[optB88-vdW] hexagonal niobium silicide (NbSi) (space group P6_3/mmc) (remark: doubtful: it includes the strain energy of another functional's geometry): energy relative to the Cmmm structure = -0.75 meV/atom
[r²SCAN-L] tetragonal As4 In5 N1 (space group I4/mmm): volume = 22 Å³/atom
[r2SCAN meta-GGA] orthorhombic potassium palladium selenide (K2PdSe2) (space group Cmc2_1) (remark: doubtful): reflectance at 589 nm = 33.50 %, extinction coefficient at 589 nm = 0.741
[MACE-MPA-0 (machine-learned potential)] trigonal strontium iridium platinum oxide (Sr2IrPtO6) (space group P-3m1): lowest optical phonon at the zone centre (negative if imaginary) = -81.26 cm⁻¹
[MACE-MPA-0 (machine-learned potential)] monoclinic intermetallic FePd2PtNi4 (space group Pm): shear modulus (Hill average) = 80.48 GPa, Young's modulus (Hill average) = 212.4 GPa, highest zone-centre vibration of the computed cell = 241.1 cm⁻¹, energy relative to the Pmmm order = 5.152 meV/atom, Poisson's ratio (Hill average) = 0.320, longitudinal speed of sound in a polycrystal = 5.205 km/s
[DFT (PBEsol)] orthorhombic tin germanide (SnGe) (space group Amm2), -0.5% uniaxial strain along [100]: theoretical band gap = 0.0 eV
[HSE12s] tetragonal intermetallic CrRh2 (space group I4/mmm) (remark: without LO-TO splitting): highest zone-center phonon = 305 cm-1
[rev-vdW-DF2] GaAs5Se6Te3 (space group P3m1), +3% biaxial strain in the (0001) plane: energy relative to the unstrained cell = 11.70 meV/atom, mean in-plane stress, positive in tension = 2.491 GPa
[r2SCAN meta-GGA] alpha-bismuth trioxide, -2% uniaxial strain along [100]: volume = 17 Å³/atom [measured: unstrained Bi2O3 (P21/c): volume 16.51 Å³/atom (diffraction)]
[r2SCAN meta-GGA] cubic intermetallic MgYCu2 (space group Fm-3m) (remark: without LO-TO splitting): highest zone-center phonon = 238 cm-1
[r2SCAN meta-GGA] ScCo2Sn (space group Fm-3m): volume = 15 Å³/atom [measured: volume 14.81 Å³/atom (diffraction)]
[HSE06@PBE] orthorhombic Cl1 Ge1 I1 (space group Pnma): theoretical smallest direct gap = 3.237 eV
[HSE06 hybrid DFT] tetragonal Ba2 Cd1 Mg4 Ni2 Zn1 (space group P4mm): volume = 25 Å³/atom
[DFT-LDA] monoclinic Ag1 Mn1 Se4 Sn1 Zn1 (space group C2), spins parallel: magnetic moment = 0.5 μB/atom
[DSH] monoclinic Ca1 O3 Sb1 (space group C2/m): theoretical band gap = 2.6 eV
[WC] hexagonal strontium lithium arsenide (SrLiAs) (space group P6_3/mmc): volume = 23 Å³/atom [measured: SrLiAs (Pnma): volume 23.13 Å³/atom (295 K, diffraction)]
[HSE06+D3(BJ)] triclinic C10H12P2O4 (space group P-1): volume = 11 Å³/atom
[BEEF-vdW] monoclinic hafnium zirconium tin sulfide (Hf2ZrSnS8) (space group C2/m) (remark: doubtful: it includes the strain energy of another functional's geometry): energy relative to the P2 order = 0.024 meV/atom
[DFT (PBEsol)] Zr3Fe2Co (space group P4/mmm): density = 8.015 g/cm³, mean distance to the nearest neighbour = 2.705 Å, lattice constant a = 3.134 Å, lattice constant c = 9.371 Å, mean distance from the Co site to its 8 nearest neighbours = 2.714 Å
[HISS] tetragonal niobium selenide (Nb5Se4) (space group I4/m): theoretical band gap = 0.0 eV [measured: band gap 0 eV (a metal, no gap)]
[r²SCAN+SOC] tetragonal intermetallic Mo3Au2 (space group I4/mmm): formation energy = 0.2 eV/atom
[HSE06 hybrid DFT] Au4Ag4Ge (space group I4/mmm): volume = 18 Å³/atom
[MACE-MPA-0 (machine-learned potential)] KLaSn2O6 (space group P4/mmm): elastic constant C44 = 72.86 GPa, Poisson's ratio (Hill average) = 0.266, longitudinal speed of sound in a polycrystal = 6.464 km/s, transverse speed of sound in a polycrystal = 3.652 km/s, elastic Debye temperature = 504.0 K
[HSE06 hybrid DFT] cubic lead hafnium titanium oxide (Pb2HfTiO6) (space group Fm-3m) (remark: doubtful: it includes the strain energy of another functional's geometry): formation energy = -2.4 eV/atom